DFT results

With r²SCAN, we obtain for the (100) surface plane of Ba3SnS5 (space group P4/ncc) a surface energy of 0.4 J/m². Calculations on a neutral Zn vacancy (V_Zn) in K2ZnH4 (space group Pnma) with r²SCAN yield a change of the net moment by a vacancy of 0.00 μB. With r²SCAN, we obtain for Sr2HfSiO6 (space group Fm-3m) a net moment of 0.0 μB per atom. With PBEsol, we obtain for Ca2IrGe3 (space group P6/mmm) a bulk modulus of 64 GPa. Calculations on LiZn2AlO4 (space group Pmn2_1) with r2SCAN+rVV10 yield a density of 4.39 g/cm³, an energy above competing phases of 18 meV/atom and a cohesive energy of 4.84 eV/atom. With r2SCAN+rVV10, we obtain for Na6Ba2SrTe6 (space group P-3m1) a volume of 35 Å³ per atom. With HSE06, we obtain for RbNdMo2O8 (space group Pbcn) (remark: 4f levels left out) a calculated band gap of 5.1 eV. Calculations on tetragonal BaO2 (space group I4/mmm) with DD-RSH-CAM with spin-orbit coupling yield a calculated band gap of 5.6 eV. With r²SCAN, we obtain for LiScO2 (space group R-3m) an energy of formation of -3.2 eV per atom. Calculations on NiIr3 (space group P6_3/mmc) with r²SCAN yield a volume of 14 Å³ per atom. With PET-MAD corrected by r2SCAN, by classical dynamics, we obtain for Ag5AlS4 (space group I-4) (element: Ag, temperature: 600, vacancies: 0) (remark: from a line fitted to a curved Arrhenius plot) an activation energy of Ag's diffusion in the perfect crystal, in dynamics under a potential corrected by DFT of 0.66 eV. With r²SCAN, we obtain for TiW2B4 (space group Immm) a shear modulus of 235 GPa and a Young's modulus of 567 GPa. With PBEsol, we obtain for Sc5InN5 (space group P4/mmm) a shear modulus of 84 GPa and a Young's modulus of 208 GPa. Calculations on CaSnTe2 (space group Fd-3m) with r2SCAN+rVV10 yield a bulk modulus of 43 GPa. With r²SCAN, we obtain for the (331) surface of TiTaW2 (space group Fm-3m) a surface energy of 3.0 J/m². With r2SCAN+rVV10, we obtain for Zr2S (space group P4/nmm) a bulk modulus of 116 GPa. Calculations on K4Hg2PoSe (space group R-3m) with r2SCAN+rVV10 yield a volume of 33 Å³ per atom. With HSE06, we obtain for Cs2PtTe2S (space group C2/m) a calculated least direct gap of 1.62 eV and a calculated band gap with spin-orbit coupling of 1.15 eV. With r²SCAN, we obtain for ZrReSi (space group P-62m) a volume of 16 Å³ per atom. Calculations on HfTa2O7 (space group Pnma) with r²SCAN yield a shear modulus of 82 GPa and a Young's modulus of 210 GPa. With r²SCAN, we obtain for γ′-Pt3Al an energy of formation of -0.7 eV per atom. In the lab, Pt3Al (P4/mbm) shows a formation enthalpy of -280 kJ/mol (quoted from the de Boer 1988 and Pretorius 1991 compilations). Calculations on the (010) surface plane of Na23Sb7S32 (space group C2) with r²SCAN yield a surface energy of 0.3 J/m². With r²SCAN, we obtain for V2O5 (space group P4_2/mbc) a net moment of 0.0 μB per atom. With GW (G0W0 from r2SCAN), we obtain for Ba2ZrNbO6 (space group P-6m2) (start: r²SCAN) a calculated band gap of 2.0 eV. Calculations on Zn2Ta2NF11 (space group Cmme) with HSE06 yield a calculated band gap of 5.1 eV. Calculations on ErNi6Pt24Pb (space group P4/mmm) with r²SCAN yield a shear modulus of 65 GPa and a Young's modulus of 177 GPa. With r²SCAN, we obtain for TaRu2 (space group Immm) an energy of formation of 0.0 eV per atom. With r²SCAN, we obtain for Sr3MnGe2O9 (space group P-3m1) a density of 6.11 g/cm³, an energy above competing phases of 68 meV/atom and a cohesive energy of 5.29 eV/atom. Calculations on Mg2NiHg (space group Fm-3m) with HSE06 yield a volume of 17 Å³ per atom. Calculations on Al2TaN4H2 (space group R-3m) with r²SCAN yield a surface energy of the lowest termination of the easiest face of 0.08 J/m² and a work function of the lowest termination of the easiest face of 2.07 eV. Calculations on RbGa3O5 (space group Pna2_1) with r²SCAN yield a hole self-trapping energy of 0.86 eV and a depth of the self-trapped hole's level of 2.04 eV. Calculations on the (201) surface plane of α-SnS (space group Pnma) with r2SCAN+rVV10 yield a surface energy of 0.3 J/m².